DFT results

## AlGaInP3 in P3m1, No. 156, +2% equibiaxial strain in (0001), other strain components zero
HSE06@PBE results
calculated band gap: 1.72 eV

## Fe2In3S8Sc in R-3m, No. 166
r²SCAN results
density of states within about 0.4 eV of the Fermi energy: 0.341 states/eV per atom
electron spin polarization in an energy window around EF: -99.90 %
highest spin magnetic moment among all atomic sites: 3.438 μ_B

## In3N4Sc in Cm, No. 8, (001) plane strained biaxially by +2.4%
GGA-PBEsol results
first-shell Sc bond distance (max.): 2.119 Å
(001) out-of-plane strain: -2.489 %

## MoS4W in Pm, No. 6, (001) plane strained biaxially by +2.25%
GGA-PBE results
calculated band gap: 0.61 eV
experiment: unstrained MoS4W (alloy, P63/mmc): band gap 1.4 eV (photoluminescence at ambient conditions)

## Mn3NNi in P-4m2, No. 115, +2.4% equibiaxial strain in (001), other strain components zero
GGA-PBEsol results
density of states within about 0.4 eV of the Fermi energy: 0.859 states/eV per atom
highest spin magnetic moment among all atomic sites: 2.754 μ_B
energy relative to the unstrained structure: 14.12 meV/atom
average in-plane stress (tensile positive): 8.790 GPa

## Fe3Ag in Pm-3m
LDA results
density of states within about 0.2 eV of the Fermi energy: 1.152 states/eV per atom
electron spin polarization in an energy window around EF: -2.19 %
shear modulus (VRH average): 81.08 GPa
aggregate Young's modulus Y (VRH): 206.5 GPa
C11: 203.2 GPa
C12: 125.9 GPa

## CoFePt in P3m1, No. 156
WC results
density of states within about 0.2 eV of the Fermi energy: 1.182 states/eV per atom
average electron speed at the Fermi level: 2.737 10⁵ m/s
electron spin polarization in an energy window around EF: -62.65 %
highest spin magnetic moment among all atomic sites: 2.704 μ_B

## C1b MnPtSb
WC+SOC results
calculated band gap: 0.00 eV

## MoS6V2 in P42/mnm, No. 136
LDA results
density of states within about 0.4 eV of the Fermi energy: 0.737 states/eV per atom

## HgSe2Sn in R-3m, No. 166
PET-OMat-S (machine-learned potential) results
V/N: 26.0 Å³/atom

## CsLiO4Te in I-4, No. 82
HSE06@PBE results
calculated Eg (direct): 4.656 eV

## zinc-blende ZnS in F-43m, -0.5% uniaxial strain along [110]
GGA-PBE results
remark: without LO-TO splitting
top zone-centre optical mode: 263 cm^-1
experiment: unstrained ZnS (F-43m): highest zone-centre phonon 277.5 cm⁻¹ (16 K, Raman scattering)

## CoNiTe2 in P-3m1, No. 164, +1% [0001] uniaxial strain
GGA-PBE results
mean transverse normal strain: -0.295 %

## O6SnSr2Ti in I4/m, No. 87, +2% [110] uniaxial strain
SevenNet-0 (machine-learned potential) results
energy relative to the unstrained structure: 3.283 meV/atom
tension-positive uniaxial stress: 3.976 GPa

## Bi2O9SrTa2 in I4/mmm, No. 139, (001) plane strained biaxially by -1%
r²SCAN results
remark: doubtful: the result may have an error that comes from the set-up or the analysis
electron band mass: 0.47 m0

## AlGaNSb in P3m1, No. 156
GGA-PBE results
density: 5.120 g cm⁻³
average distance from each atom to its closest neighbor: 2.125 Å
a: 3.164 Å
unit-cell edge length c: 8.697 Å
⟨d⟩ from the Ga site to its 3 NNs: 1.961 Å